| Crystal | Symmetry | System | Functional | Remark | Calculated E_gap [eV] | experiment |
|---|---|---|---|---|---|---|
| SnHg3Se4 | I-42m | - | HSE06 | - | 0.68 | - |
| K2HOBr | P21/m | (100) surface, 19.0 Å film | PBEsol | - | 3.40 | - |
| Al5As3Sb2 | R3m | (11-20) surface plane, t_film = 8.3 Å | HISS+SOC | - | 1.67 | - |
| Pt6Ni5Al | C2/m | (100) surface plane, t_film = 12.9 Å | HSE12 | - | 0.00 | - |
| Ta2Mo4B3C | Amm2 | - | HSE06 | - | 0.00 | - |
| Ba2SrCa | F-43m | (110) surface plane, t_film = 16.6 Å | HSE06 | - | 0.00 | - |
| WRh8 | I4/mmm | (110) surface plane, t_film = 11.4 Å | rev-vdW-DF2 | - | 0.00 | - |
| MgCdTe2 | R3m | (11-20) surface, 9.2 Å film | HSE06 | - | 2.69 | - |
| RaFAt | P4/nmm | (100) surface plane, t_film = 9.6 Å | HSE06 | - | 3.59 | - |
| RuRh2 | I4/mmm | - | LDA | - | 0.00 | - |
| BaGa2Ge2 | Cmcm | (100) surface plane, t_film = 8.8 Å | HSE06 | - | 0.00 | - |
| UNCl | P4/nmm | (100) surface, 3.8 Å film | PBEsol+SOC | doubtful | 0.00 | - |
| CdSn2O2Br2 | C2/m | - | LDA | - | 1.70 | - |
| Ta3NbSi3 | Cmcm | - | r²SCAN | - | 0.00 | - |
| Fe3Al2Si3 | P-1 | - | r²SCAN | - | 0.38 | band gap 0.18 eV (polycrystal, Arrhenius plot of resistivity) |
| TaGa2Al | - | thin (100)-oriented layer, ~11 Å thick ({110} of the parent tetragonal lattice) | HSE06 | - | 0.00 | - |